We ran r2SCAN on a neutral vacant oxygen site (site 1 of 2) in TiCr<sub>2</sub>NiO<sub>6</sub> (space group R3, no. 146) (40-atom cell) and found that its computed widest gap near the Fermi level is 0.687 eV and its computed gap between filled and empty levels is 0.687 eV.
When a neutral vacant tellurium site (site 2 of 2) in Zn<sub>5</sub>S<sub>2</sub>SeTe<sub>2</sub> (space group R3m, no. 160) (40-atom cell) is calculated with HSE06, the computed widest gap near the Fermi level is 1.372 eV and the computed gap between filled and empty levels is 1.372 eV.
We ran revPBE0 on silver on the vanadium site in α-V<sub>2</sub>Zn<sub>3</sub>O<sub>8</sub> (1 in 4) (remark: doubtful: it relaxed to a cell whose proportions differ from the given one's by over 8%) and found that its computed widest gap near the Fermi level is 1.935 eV, its computed gap between filled and empty levels is 1.935 eV, its net spin moment of the cell is 4 μB and its largest spin moment on one atom is 1.047 μB. Experimentally, undoped V2Zn3O8 (Cmce) has a band gap of 2.96 eV (powder, UV-vis absorption edge with integrating sphere).
When zinc on the indium site (site 1 of 4) in Al<sub>3</sub>In<sub>4</sub>As<sub>6</sub>Sb (space group Cm, no. 8) (1 in 12) is calculated with HSE06, the computed widest gap near the Fermi level is 0.847 eV and the computed gap between filled and empty levels is 0.000 eV.
We ran HSE06 on neutral antisite lead on the strontium sublattice in PbSr<sub>4</sub>O<sub>5</sub> (space group I4, no. 79) (30-atom cell) and found that its computed widest gap near the Fermi level is 3.563 eV and its computed gap between filled and empty levels is 3.563 eV.
When a neutral vacant oxygen site in MnO<sub>2</sub> (space group Fd-3m, no. 227) (24-atom cell) is calculated with r²SCANh (remark: not the ground state; doubtful), the computed widest gap near the Fermi level is 0.972 eV. As measured, undoped MnO2 (β) has a band gap of 0.26 eV (thermal gap from intrinsic conduction, intrinsic conductivity vs temperature).
We ran LDA on N substituting for O (site 2 of 2) in MgIn2GeO6 (space group R3) (1 in 24) (remark: doubtful) and found that its computed widest gap near the Fermi level is 1.096 eV.
We ran GAM on a neutral vacant calcium site (8-fold site) in Ca<sub>2</sub>AsH (space group Cmcm, no. 63) (32-atom cell) and found that its computed widest gap near the Fermi level is 1.141 eV and its computed gap between filled and empty levels is 0.000 eV.
We ran r²SCAN+rVV10 on nickel on the arsenic site in AsOF (space group Cc, no. 9) (1 in 12) and found that its computed widest gap near the Fermi level is 2.496 eV and its computed gap between filled and empty levels is 0.951 eV.
We ran OFR2 on Pb<sub>2</sub>SrF<sub>6</sub> (space group Immm, no. 71) and found that its computed widest gap near the Fermi level is 4.473 eV and its computed gap between filled and empty levels is 4.473 eV.
When Ca substituting for Mg in rutile MgF2 (space group P42/mnm) (1 in 8) is calculated with r2SCAN, the computed widest gap near the Fermi level is 7.879 eV and the computed gap between filled and empty levels is 7.879 eV. As measured, undoped MgF2 (P42/mnm) has a band gap of 12.0 eV.
We ran HSE06 on neutral antisite zinc on the beryllium sublattice in ZnBeSe<sub>2</sub> (space group Pmc2<sub>1</sub>, no. 26) (32-atom cell) and found that its computed widest gap near the Fermi level is 3.385 eV and its computed gap between filled and empty levels is 3.385 eV.
We ran HSE06 on sulfur on the oxygen site (site 4 of 5) in alpha-SrSiO<sub>3</sub> (space group C2/c, no. 15) (1 in 18) and found that its computed widest gap near the Fermi level is 5.568 eV and its computed gap between filled and empty levels is 5.568 eV.
When phosphorus on the nickel site in trirutile Ta<sub>2</sub>NiO<sub>6</sub> (1 in 4) is calculated with DD-RSH-CAM (remark: doubtful), the computed widest gap near the Fermi level is 2.079 eV, the computed gap between filled and empty levels is 0.000 eV, the net spin moment of the cell is 1 μB and the largest spin moment on one atom is 1.836 μB.
When Cd<sub>4</sub>S<sub>3</sub>Se (space group Pm, no. 6) is calculated with sX-LDA, the computed widest gap near the Fermi level is 1.531 eV and the computed gap between filled and empty levels is 1.531 eV.
We ran HSE06 on SnCdPbS<sub>3</sub> (space group P3m1, no. 156) and found that its computed widest gap near the Fermi level is 0.934 eV and its computed gap between filled and empty levels is 0.934 eV.
When neutral fluorine in an interstitial position in Ge<sub>3</sub>Si<sub>3</sub>N<sub>8</sub> (space group P-6, no. 174) (28-atom cell) is calculated with HSE06 (remark: doubtful: the run may have ended in a false, metastable or unconverged electronic or spin state), the computed widest gap near the Fermi level is 4.761 eV, the computed gap between filled and empty levels is 0.000 eV, the net spin moment of the cell is 0.000 μB and the largest spin moment on one atom is 0.000 μB.
When PdF<sub>4</sub> (space group I4<sub>1</sub>md, no. 109) is calculated with HSE06, the computed widest gap near the Fermi level is 3.088 eV and the computed gap between filled and empty levels is 3.088 eV.
When tin on the antimony site in CrSbSe<sub>3</sub> (space group Pnma, no. 62) (1 in 8) is calculated with rMS-RPBEl, the computed widest gap near the Fermi level is 0.715 eV and the computed gap between filled and empty levels is 0.000 eV. In experiments on undoped CrSbSe3 (Pnma), the band gap is 0.7 eV (polycrystal, resistivity against temperature).
We ran HSE06+D3(BJ) on boron on the selenium site (site 1 of 2) in γ-InSe (space group R3m, no. 160) (1 in 14) and found that its computed widest gap near the Fermi level is 1.248 eV and its computed gap between filled and empty levels is 0.000 eV. In experiments on undoped InSe (rhombohedral, R3m), the band gap is 1.32 eV (indirect).
We ran HSE06 on selenium on the oxygen site (3-fold site) in benitoite-type BaSi<sub>4</sub>O<sub>9</sub> (1 in 18) and found that its computed widest gap near the Fermi level is 4.837 eV and its computed gap between filled and empty levels is 4.837 eV.
We ran r2SCAN on a neutral vacant fluorine site in LiBrF<sub>4</sub> (space group I-4, no. 82) (48-atom cell) and found that its computed widest gap near the Fermi level is 1.653 eV and its computed gap between filled and empty levels is 1.653 eV.
When a neutral vacant phosphorus site in MgCa<sub>2</sub>PAs (space group Cmc2<sub>1</sub>, no. 36) (30-atom cell) is calculated with mTASK, the computed widest gap near the Fermi level is 1.908 eV and the computed gap between filled and empty levels is 0.000 eV.
We ran LDA on a neutral Pb vacancy (next to 2 S and 2 Se) in PbCd3S3Se (space group Cm) (32-atom cell) (remark: doubtful) and found that its computed widest gap near the Fermi level is 0.254 eV.